Computed values

L12 AgPt3 / DFT-PBEsol / volume 15.3 Å³/atom; vs measured: volume 14.83 Å³/atom (diffraction)
BiInS3, sheet / HSE03 / computed band gap 0.63 eV
NiMn in No. 166 / DFT-PBEsol (remark: doubtful) / density 9.166 g/cm³ / mean distance to the nearest neighbour 2.423 Å / lattice constant a 2.423 Å / lattice constant c 12.15 Å / mean distance from the Mn site to its 12 nearest neighbours 2.442 Å
K4AgAuSbP in No. 8 / SevenNet-0 (machine-learned potential) (remark: without LO-TO splitting) / top optical phonon 303 cm-1